Simulation summary

Hg2Cd2S3Se (space group P3m1), +2% biaxial strain in the (10-10) plane by GGA-PBE → c-axis length 14.19 Å, density 5.960 g/cm³, mean distance to the closest neighbouring atom 2.607 Å, distance from mercury to the closest atom in its first coordination shell 2.608 Å, largest Hg–ligand distance in the first coordination shell 2.737 Å, (10-10) out-of-plane strain -2.079 %
SnCuO2 (space group P4mm), -2% uniaxial strain along [100] by PBE+D3(BJ) → c-axis length 4.084 Å, density 5.920 g/cm³, mean distance to the closest neighbouring atom 2.020 Å, distance from oxygen to the closest atom in its first coordination shell 1.929 Å, largest O–ligand distance in the first coordination shell 1.974 Å, average transverse strain 0.920 %
Mn2Cd3Te5 (space group R-3m), +2.25% uniaxial strain along [11-20] by GGA-PBEsol (remark: not the ground state) → c-axis length 50.65 Å, density 7.071 g/cm³, mean distance to the closest neighbouring atom 2.876 Å, distance from cadmium to the closest atom in its first coordination shell 2.921 Å, largest Cd–ligand distance in the first coordination shell 3.113 Å, average transverse strain -0.632 %
NbTaK2O6 (space group P4mm), -0.75% uniaxial strain along [100] by GGA-PBE → c-axis length 8.259 Å, density 5.637 g/cm³, mean distance to the closest neighbouring atom 2.113 Å, distance from oxygen to the closest atom in its first coordination shell 1.871 Å, largest O–ligand distance in the first coordination shell 2.013 Å, average transverse strain 0.272 %
Li3Ag3Sn2 (space group R3m), +1% uniaxial strain along [1-100] by r2SCAN meta-GGA → c-axis length 22.79 Å, density 6.802 g/cm³, mean distance to the closest neighbouring atom 2.812 Å, distance from tin to the closest atom in its first coordination shell 2.798 Å, largest Sn–ligand distance in the first coordination shell 3.405 Å, average transverse strain -0.544 %
In2AgRhBa (space group I4mm) by GGA-PBEsol (remark: doubtful) → c-axis length 11.78 Å
Zn4GeSi3N8 (space group P-4), -0.8% biaxial strain in the (110) plane by r2SCAN meta-GGA → c-axis length 8.346 Å, density 5.294 g/cm³, mean distance to the closest neighbouring atom 1.820 Å, distance from nitrogen to the closest atom in its first coordination shell 1.740 Å, largest N–ligand distance in the first coordination shell 2.039 Å, (110) out-of-plane strain 0.508 %
TaTiRu2 (space group P4/mmm), -1.5% biaxial strain in the (100) plane by GGA-PBEsol → c-axis length 6.160 Å, density 12.24 g/cm³, mean distance to the closest neighbouring atom 2.653 Å, distance from titanium to the closest atom in its first coordination shell 2.639 Å, largest Ti–ligand distance in the first coordination shell 2.639 Å, (100) out-of-plane strain 1.997 %
Ga3PAs2 (space group P63mc), -0.8% biaxial strain in the (10-10) plane by GGA-PBEsol → c-axis length 19.33 Å, density 5.011 g/cm³, mean distance to the closest neighbouring atom 2.391 Å, distance from phosphorus to the closest atom in its first coordination shell 2.354 Å, largest P–ligand distance in the first coordination shell 2.392 Å, (10-10) out-of-plane strain 0.481 %
Be12Ta (space group I4/mmm), +1.5% biaxial strain in the (100) plane by GGA-PBEsol → c-axis length 4.262 Å, density 4.165 g/cm³, mean distance to the closest neighbouring atom 2.183 Å, distance from tantalum to the closest atom in its first coordination shell 2.561 Å, largest Ta–ligand distance in the first coordination shell 2.810 Å, (100) out-of-plane strain -0.215 %; vs measured: unstrained Be12Ta (I4/mmm): density = 4.182 g/cm³ (X-ray density); unstrained Be12Ta (ThMn12 type, I4/mmm): a = 7.322, c = 4.247 Å (X-ray diffraction)
ordered ZnS0.25Se0.75 (space group P-6m2) by r2SCAN meta-GGA (remark: doubtful: two programs disagree under PBEsol) → c-axis length 12.72 Å
Ga2InAlSb4 (space group Pm), -0.8% biaxial strain in the (001) plane by GGA-PBE (remark: doubtful: the k-mesh, or the interpolation on it, may be too coarse) → c-axis length 9.010 Å, density 5.099 g/cm³, mean distance to the closest neighbouring atom 2.705 Å, distance from indium to the closest atom in its first coordination shell 2.822 Å, largest In–ligand distance in the first coordination shell 2.847 Å, (001) out-of-plane strain 0.484 %
tungsten hemicarbide (W2C) (space group P-31m), +2.4% biaxial strain in the (10-10) plane by r2SCAN meta-GGA → c-axis length 4.863 Å, density 16.32 g/cm³, mean distance to the closest neighbouring atom 2.114 Å, distance from carbon to the closest atom in its first coordination shell 2.105 Å, largest C–ligand distance in the first coordination shell 2.166 Å, (10-10) out-of-plane strain -1.912 %; vs measured: unstrained W2C (hexagonal): density = 17.3 g/cm³ (theoretical density, approximate); unstrained W2C (ε-Fe2N type, P-31m): a = 5.184, c = 4.721 Å (powder, quenched from 2370-2670 K, neutron diffraction)
ice VIII (dihydrogen monoxide) by PBE+D3(BJ) (remark: doubtful) → c-axis length 6.806 Å; vs measured: a = 4.8, c = 6.99 Å (ice VIII, 110 K, metastable at atmospheric pressure)
Pt5Er (space group P6/mmm), -0.8% uniaxial strain along [11-20] by GGA-PBEsol → c-axis length 4.398 Å, density 17.91 g/cm³, mean distance to the closest neighbouring atom 2.712 Å, distance from erbium to the closest atom in its first coordination shell 3.035 Å, largest Er–ligand distance in the first coordination shell 3.439 Å, average transverse strain 0.229 %
AlB4N5 (space group R3m), -2% biaxial strain in the (10-10) plane by GGA-PBEsol → c-axis length 32.23 Å, density 3.568 g/cm³, mean distance to the closest neighbouring atom 1.546 Å, distance from nitrogen to the closest atom in its first coordination shell 1.502 Å, largest N–ligand distance in the first coordination shell 1.634 Å, (10-10) out-of-plane strain 0.759 %
2H-aluminium nitride, +1.6% biaxial strain in the (10-10) plane by GGA-PBEsol → c-axis length 5.063 Å, density 3.183 g/cm³, mean distance to the closest neighbouring atom 1.898 Å, distance from nitrogen to the closest atom in its first coordination shell 1.898 Å, largest N–ligand distance in the first coordination shell 1.922 Å, (10-10) out-of-plane strain -0.994 %; vs measured: unstrained AlN (P63mc): density = 3.3 g/cm³ (ceramic, 99% purity); unstrained AlN (hexagonal, P63mc): a = 3.11, c = 4.979 Å
Na2PdBr3Cl (space group Amm2) by GGA-PBEsol (remark: doubtful) → c-axis length 10.30 Å
HfWN2 (space group P-3m1), +1% biaxial strain in the (10-10) plane by GGA-PBEsol → c-axis length 5.893 Å, density 14.98 g/cm³, mean distance to the closest neighbouring atom 2.216 Å, distance from tungsten to the closest atom in its first coordination shell 2.199 Å, largest W–ligand distance in the first coordination shell 2.200 Å, (10-10) out-of-plane strain -0.763 %
lithium chloride (LiCl) (space group I4/mmm) by rev-vdW-DF2 (remark: doubtful) → c-axis length 13.13 Å
tetragonal lead(II) titanate (space group P4mm), +1.6% uniaxial strain along [110] by GGA-PBEsol (remark: doubtful) → c-axis length 4.102 Å, average transverse strain -0.990 %; vs measured: unstrained PbTiO3 (P4mm): a = 3.904, c = 4.157 Å (295 K, experimental ambient value quoted from Joseph et al.)
tetragonal bismuth(III) oxybromide, +1.5% uniaxial strain along [100] by r2SCAN+D3(BJ) → c-axis length 8.107 Å, density 8.042 g/cm³, mean distance to the closest neighbouring atom 2.607 Å, distance from oxygen to the closest atom in its first coordination shell 2.319 Å, largest O–ligand distance in the first coordination shell 2.341 Å, average transverse strain -0.647 %; vs measured: unstrained BiOBr (P4/nmm): a = 3.929, c = 8.115 Å (powder XRD); unstrained BiOBr (tetragonal, P4/nmm): density = 8.082 g/cm³ (288 K)
Zr3GeO8 (space group I-42m), +0.5% uniaxial strain along [100] by GGA-PBE → c-axis length 10.55 Å, density 5.864 g/cm³, mean distance to the closest neighbouring atom 1.963 Å, distance from zirconium to the closest atom in its first coordination shell 2.053 Å, largest Zr–ligand distance in the first coordination shell 2.233 Å; vs measured: unstrained Zr3GeO8 (I-42m): a = 5.005, c = 10.55 Å (neutron diffraction)
AlBAs2 (space group P-3m1) by PBE+D3(BJ) (remark: doubtful) → c-axis length 13.97 Å
ordered In0.6Ga0.4As (space group R3m), +0.8% biaxial strain in the (11-20) plane by r2SCAN meta-GGA → c-axis length 51.94 Å, density 5.381 g/cm³, mean distance to the closest neighbouring atom 2.537 Å, distance from indium to the closest atom in its first coordination shell 2.608 Å, largest In–ligand distance in the first coordination shell 2.660 Å, (11-20) out-of-plane strain -0.497 %
Hf5C2N3 (space group R-3m) by GGA-PBE (remark: doubtful) → c-axis length 39.69 Å
PbSb2O6-type calcium metaantimonate, +2.4% biaxial strain in the (10-10) plane by GGA-PBEsol → c-axis length 5.141 Å, density 5.043 g/cm³, mean distance to the closest neighbouring atom 2.054 Å, distance from oxygen to the closest atom in its first coordination shell 2.008 Å, largest O–ligand distance in the first coordination shell 2.030 Å, (10-10) out-of-plane strain -1.563 %; vs measured: unstrained CaSb2O6 (P-31m): a = 5.22, c = 5.01 Å
WTeMo2O12 (space group P4), -2.25% biaxial strain in the (100) plane by r2SCAN meta-GGA → c-axis length 7.530 Å, density 5.680 g/cm³, mean distance to the closest neighbouring atom 1.839 Å, distance from tellurium to the closest atom in its first coordination shell 1.877 Å, largest Te–ligand distance in the first coordination shell 1.895 Å, (100) out-of-plane strain 1.008 %
boron nitride (BN) (space group P-6m2), -0.5% uniaxial strain along [11-20] by rev-vdW-DF2 → c-axis length 6.476 Å, density 2.341 g/cm³, mean distance to the closest neighbouring atom 1.445 Å, distance from nitrogen to the closest atom in its first coordination shell 1.445 Å, largest N–ligand distance in the first coordination shell 1.449 Å, average transverse strain 0.044 %; vs measured: unstrained BN (phase not stated): density = 2.27 g/cm³ (theoretical full density, non-cubic form); unstrained BN (α, hexagonal, P-6m2): a = 2.504, c = 6.661 Å
Mg2ZnO3 (space group I4/mmm), +1.6% uniaxial strain along [100] by GGA-PBEsol → c-axis length 12.60 Å, density 4.687 g/cm³, mean distance to the closest neighbouring atom 2.095 Å, distance from oxygen to the closest atom in its first coordination shell 2.085 Å, largest O–ligand distance in the first coordination shell 2.134 Å, average transverse strain -0.355 %
ordered Mg0.5Zn0.5Te (space group R3m), -1% uniaxial strain along [11-20] by GGA-PBEsol → c-axis length 21.89 Å, density 4.697 g/cm³, mean distance to the closest neighbouring atom 2.667 Å, distance from zinc to the closest atom in its first coordination shell 2.631 Å, largest Zn–ligand distance in the first coordination shell 2.675 Å, average transverse strain 0.304 %
GaIn2ScO6 (space group R3), -1% uniaxial strain along [1-100] by GGA-PBEsol → c-axis length 14.24 Å, density 6.314 g/cm³, mean distance to the closest neighbouring atom 2.024 Å, distance from scandium to the closest atom in its first coordination shell 2.042 Å, largest Sc–ligand distance in the first coordination shell 2.183 Å, average transverse strain 0.340 %